[HSE06] orthorhombic Rh2Co3PtAl2 (Pmmm): calculated energy band gap = 0.0 eV
[HSE06] anti-ThCr2Si2-type La2BiO2: calculated energy band gap = 0.0 eV
[HSE06] hexagonal Zr4O2SbS (P-6m2): calculated energy band gap = 0.0 eV
[r2SCAN+rVV10] triclinic C10H9N3 (P-1): calculated energy band gap = 2.8 eV
[M06-SX] monoclinic SnSb2O6 (C2/c), -0.8% biaxial strain in the (001) plane: calculated energy band gap = 0.7 eV
[rMS-RPBEl] rock-salt tin selenide (Fm-3m), +1.5% biaxial strain in the (111) plane: calculated energy band gap = 0.0 eV; vs measured: unstrained SnSe (phase not stated): band gap = 0.9 eV (indirect, bulk)
[HSE06] tetragonal Ti2NiSi2 (P4/mbm): calculated energy band gap = 0.0 eV
[GW (G0W0@HSE06)] orthorhombic BeZnSeTe (Pmm2), -2% biaxial strain in the (010) plane: calculated energy band gap = 2.5 eV
[HSE06] orthorhombic ordered Mg0.6Zn0.4Se0.4Te0.6 (Imm2): calculated energy band gap = 2.6 eV
[r2SCAN+rVV10+SOC] monoclinic ordered Zr0.5Hf0.5SeTe (P2/m), +3% uniaxial strain along [100], other dimensions held: calculated energy band gap = 0.0 eV
[HSE03] monoclinic PbGe2Cl6 (C2/m): calculated energy band gap = 3.6 eV
[HSE06] Li3TaO4 (Pmn21), at 5 GPa: calculated energy band gap = 5.5 eV; vs measured: Li3TaO4 (alloy, Fm-3m) at ambient pressure: band gap = 4.65 eV
[PBEsol] trigonal sodium hexafluoroiridate(IV) (Na2IrF6) (P-31m), +1% biaxial strain in the (0001) plane, other dimensions held: calculated energy band gap = 0.0 eV
[TM] orthorhombic Zr2Co2Ni (Immm), +0.8% biaxial strain in the (001) plane: calculated energy band gap = 0.0 eV
[HSE06] orthorhombic Ti2W10Al3Cu (Fmm2), +4.5% biaxial strain in the (001) plane: calculated energy band gap = 0.0 eV
[HSE06] trigonal W2ReTe4Se2 (P3m1): calculated energy band gap = 0.0 eV
[OFR2] rhombohedral Ta5W3 (R32), -1% uniaxial strain along [0001]: calculated energy band gap = 0.0 eV
[HSE06] LaZnGa (Imma): calculated energy band gap = 0.0 eV
[HSEsol] orthorhombic Li2SrPH (Cmcm): calculated energy band gap = 2.1 eV
[PBEsol+DMFT] tetragonal RuNi2Pt2Pd (P4/mmm), -2% biaxial strain in the (001) plane: calculated energy band gap = 0.0 eV
[HSE06+D3(BJ)] As10Te3 (R-3m): calculated energy band gap = 0.0 eV
[r2SCAN] tetragonal Au2PBi (I-42d), on the lattice of In2PBi: calculated energy band gap = 0.0 eV
[r2SCAN+SOC] tetragonal AlPd6Te (P4/mmm), on the lattice of ScPd6Te: calculated energy band gap = 0.0 eV
[evGW0@PBEsol] monoclinic scandium chloride (ScCl3) (P2_1/c), at 8 GPa: calculated energy band gap = 5.2 eV
[sX-LDA] trigonal ordered Cs0.5Na0.5Te0.5Se0.5 (P3m1): calculated energy band gap = 0.8 eV
[HSEsol] LiPd2Zn (Fm-3m): calculated energy band gap = 0.0 eV
[AM05] orthorhombic AgCuAu2Sn2 (Immm), +1% uniaxial strain along [100]: calculated energy band gap = 0.0 eV
[HSE06] Ca4BiTe2Br (P2): calculated energy band gap = 1.7 eV
[WC] monoclinic Ga3AlN3As (Pm): calculated energy band gap = 0.0 eV
[evGW0@r2SCAN] Cd3HgS4 (Pmm2): calculated energy band gap = 1.6 eV
[HSE06] Sr2NiPdSe4 (C2/m): calculated energy band gap = 1.0 eV
[vdW-DF-cx] SnP (P-3m1): calculated energy band gap = 0.0 eV